We ran r²SCAN+D3(BJ) on alpha-molybdenum diboride in P6/mmm ((11-20) in-plane biaxial strain of +1.5%) and found that its V/N is 8.8 Å3/atom. Experimentally, unstrained MoB2 (P6/mmm) has a volume of 8.36 Å³/atom (diffraction). When Y8Se3 in R-3m is calculated with DFT (r2SCAN), the calculated E_gap is 0.00 eV. We ran DFT (r2SCAN) on MnPt7 in I4/mmm (+0.75% uniaxial deformation along [001]) and found that its near-Fermi-level density of states (DOS, window half-width ≈ 0.4 eV) is 1.037 states/eV per atom and its highest spin magnetic moment among all atomic sites is 4.141 Bohr magnetons. We ran hybrid DFT (HSE06) on Cu3CS4 in I-42m and found that its V/N is 15.6 Å3/atom. We ran HSE06+D3(BJ) on C6H4N2Se in P21/c and found that its calculated E_gap is 4.37 eV. When Cs2InBr5 in P4/mmm is calculated with DFT (PBEsol), the V/N is 39.8 Å3/atom. We ran DFT (r2SCAN) on La2Cu3ZnSn4 in P-4m2 ((001) in-plane biaxial strain of -0.75%) and found that its lattice parameter a is 4.474 angstrom, its lattice parameter c is 10.84 angstrom, its density is 7.717 g/cm3, its average nearest-neighbor distance is 2.756 angstrom, its d_min(Cu–first shell) is 2.536 angstrom and its maximum first-shell Cu–neighbour separation r_max is 2.667 angstrom. We ran DFT (PBEsol) on PtCu in C2 (remark: doubtful: the k-mesh, or the interpolation on it, may be too coarse) and found that its near-Fermi-level density of states (DOS, window half-width ≈ 0.2 eV) is 0.683 states/eV per atom. We ran DFT (PBEsol) on BaSrMg2Ag2 in Cmmm and found that its formation energy from the elements is -0.20 eV atom⁻¹. We ran AM05 on PdPtGe in P63mc and found that its formation energy from the elements is -0.49 eV atom⁻¹. We ran SG4 on thallium nitrite (TlNO2) in P3121 ((0001) in-plane biaxial strain of +2.4%) and found that its electron effective mass m* is 1.17 m0. We ran DFT (r2SCAN) on CoNiAl2 in I4/mmm and found that its V/N is 11.5 Å3/atom. We ran hybrid DFT (HSE06) on Cu2CdGeS4 in Aem2 and found that its density is 4.524 g/cm3, its average nearest-neighbor distance is 2.291 angstrom, its lattice parameter a is 7.716 angstrom, its unit cell dimension b is 7.696 angstrom and its lattice parameter c is 10.89 angstrom. In experiments on Cu2CdGeS4 (orthorhombic, Pmn21), the density is 4.6067 g/cm³ (from X-ray cell). We ran DFT (r2SCAN) on Sn3Te2Se in R32 and found that its near-Fermi-level density of states (DOS, window half-width ≈ 0.2 eV) is 0.327 states/eV per atom. When ordered Cd0.6Hg0.4Se in Imm2 is calculated with PET-OMAD-S (machine-learned potential), the formation energy from the elements is -0.42 eV atom⁻¹. When MgCuAgZn6 in Cm (under biaxial strain of +1.5% in the (010) plane, other dimensions fixed) is calculated with SevenNet-l3i5 (machine-learned potential), the energy relative to the unstrained structure is 3.349 meV per atom and the average in-plane stress (tensile positive) is 2.253 GPa. We ran hybrid DFT (HSE06) on K4NaLiB2P4 in Cm (pressure: 3 GPa) and found that its onset of the high-absorption region (α ≥ 10/μm) is 3.000 eV, its reflectance (589 nm) is 18.38 %, its n(589 nm) is 2.501, its Im(ñ) at 589 nm is 0.000, its n(193 nm) is 1.906 and its Im(ñ) at 193 nm is 1.220. We ran HSE06+D3 on C9H11ClN2O in P-1 and found that its maximum first-shell O–neighbour separation r_max is 0.980 angstrom. We ran hybrid DFT (HSE06) on copper(II) hexafluorozirconate (CuZrF6) in P-31c and found that its highest spin magnetic moment among all atomic sites is 0.886 Bohr magnetons. When antimony trifluoride (SbF3) in Fm-3m is calculated with DFT (r2SCAN), the V/N is 11.0 Å3/atom. Experiment gives SbF3 (Ama2) a volume of 16.76 Å³/atom (diffraction). When LaCoAs in I41md is calculated with DFT (r2SCAN), the near-Fermi-level density of states (DOS, window half-width ≈ 0.2 eV) is 0.995 states/eV per atom, the G_H is 39.98 GPa, the Hill Young's modulus E_H is 106.7 GPa, the second-order elastic constant C11 is 152.8 GPa, the second-order elastic constant C12 is 77.14 GPa and the second-order elastic constant C13 is 84.38 GPa. We ran SevenNet-l3i5 (machine-learned potential) on RuCo2PdNi4 in P-4m2 and found that its G_H is 86.15 GPa, its Hill Young's modulus E_H is 228.2 GPa, its second-order elastic constant C11 is 277.4 GPa, its second-order elastic constant C12 is 176.4 GPa, its second-order elastic constant C13 is 186.2 GPa and its second-order elastic constant C33 is 299.6 GPa. We ran r²SCAN+D3(BJ) on CSe2 in Pbcn (remark: doubtful) and found that its electron effective mass m* is 1.11 m0. We ran HISS on Y6NiGe2 in P-62m ((10-10) in-plane biaxial strain of +2%) and found that its calculated E_gap is 0.00 eV. We ran r²SCAN+rVV10 on TaSi2C3 in P3m1 (lattice parameters set to GeSi2C3 values) and found that its average nearest-neighbor distance is 1.911 angstrom and its avg. NN distance at the Ta site (7 neighbors) is 2.773 angstrom. We ran DFT (r2SCAN) on carbon dioxide (CO2) in R-3c (pressure: 1 GPa) and found that its onset of the high-absorption region (α ≥ 10/μm) is 8.524 eV, its reflectance (589 nm) is 4.444 %, its n(589 nm) is 1.534, its Im(ñ) at 589 nm is 0.000, its n(193 nm) is 1.746 and its Im(ñ) at 193 nm is 0.000. In the lab, CO2 (solid, Pa-3) at ambient pressure shows a refractive index of 1.41 (at 589 nm). When ScN in P-6m2 is calculated with hybrid DFT (HSE06), the calculated lowest direct band-gap energy E_dir is 0.962 eV. Measurements on ScN (rock-salt, Fm-3m) find a smallest direct gap of 2.1 eV. We ran LAK on MgZrBi in P4/nmm and found that its V/N is 25.6 Å3/atom. When Ti3Mo13 in Amm2 is calculated with EAM (force field), the lowest optical-branch frequency at the BZ center (negative for an imaginary mode) is 145.0 cm-1. We ran evGW0@PBEsol on Ag2BiSbO4 in C2 and found that its calculated E_gap is 2.07 eV. We ran PET-OMat-S (machine-learned potential) on TiCo4Ge6 in I-42m and found that its V/N is 14.8 Å3/atom. When Fe2Co5Ni in I4/mmm is calculated with DFT (r2SCAN), the near-Fermi-level density of states (DOS, window half-width ≈ 0.2 eV) is 0.554 states/eV per atom, the spin polarization ratio near the Fermi energy is -57.76 %, the highest spin magnetic moment among all atomic sites is 2.899 Bohr magnetons and the orbital magnetic moment of the most magnetic element is 0.049 Bohr magnetons.